Calculated properties

At the r2SCAN level, a neutral Te vacancy (site 4 of 6) in MgCd2Zn3Te6 (Pmm2) (24-atom cell, from the pure elements) shows an energy of formation of 3.3 eV.
At the SCAN+rVV10 level, triclinic YHf₂Zr₃N₆ (No. 2) shows a DOS near EF (about ±0.4 eV) of 0.293 states/eV per atom.
At the DD-r²SCANH level, a neutral F vacancy defect (Vac_F) in monoclinic BSF (No. 11) (24 atoms/cell) shows a calculated E_gap (HOMO-LUMO) of 3.696 eV, a total magnetization of the cell of 1 μ_B and a maximum site-projected spin moment of 0.414 μ_B.
At the HSE06 level, a Li dopant on a Cu site (Li_Cu) in tetragonal Zr₄CuAs (No. 124) (1 of 4 replaced) (remark: doubtful: it includes the strain energy of another functional's geometry) shows a substitutional energy of 1.2 eV.
According to optPBE-vdW, monoclinic titanium orthosilicate (No. 14) (remark: doubtful: it includes the strain energy of another functional's geometry) has a formation energy per atom of -3.0 eV/atom.
At the rVV10 level, a sheet of monoclinic CuNb₂Se₆ (No. 12) (2-layer stack) shows a cleavage energy Ecl of 0.5 J m-2.
At the HSE06 level, a sheet of ZrS2Br2 shows a valence band maximum below the vacuum level of 6.8 eV.
At the HSEsol level, orthorhombic Ca₄Cu₃Zn (No. 25) shows a DOS near EF (about ±0.4 eV) of 0.491 states/eV per atom.
According to r²SCAN+rVV10, a Se dopant on an I site (Se_I) in a sheet of calcium diiodide (1 of 24 replaced) has a total magnetization of the cell of 1 μ_B and a maximum site-projected spin moment of 0.666 μ_B.
According to HSE06, a Fe dopant on a Zn site (Fe_Zn) in tetragonal copper zinc tin sulphide (No. 121) (1 of 4 replaced) has a substitutional energy of 0.1 eV.
At the BLYP level, the (100) face of tetragonal LaRuCoB₂ (No. 119) (11.3 Å slab) (remark: doubtful: it includes the strain energy of another functional's geometry) shows a surface energy per unit area of 1.6 J m-2.
At the r2SCAN level, a neutral Hg vacancy (site 2 of 2) in Hg3Zn5Te8 (Cm) (32-atom cell) shows an average outward displacement of the defect's nearest neighbors of -0.263 angstrom and a maximum displacement of a host atom from its unrelaxed position of 0.422 angstrom.
At the HSE06 level, hexagonal SrLaPt₂P₂ (No. 194) shows a DOS near EF (about ±0.4 eV) of 0.231 states/eV per atom.
According to HSE06, orthorhombic Co₂Cu₅ (No. 71) has a calculated electronic band gap of 0.0 eV.
According to r²SCAN-L, WNi7 (P-6m2) (remark: doubtful: the average over energy may be far from the value at the Fermi level itself, and can even change the other way) has a DOS near EF (about ±0.4 eV) of 1.273 states/eV per atom.
At the PBEsol level, orthorhombic diiron phosphide (No. 62) shows an average volume per atom of 10 Å³ per atom. Experiment gives Fe2P (P-62m) a volume of 10.77 Å³/atom (diffraction).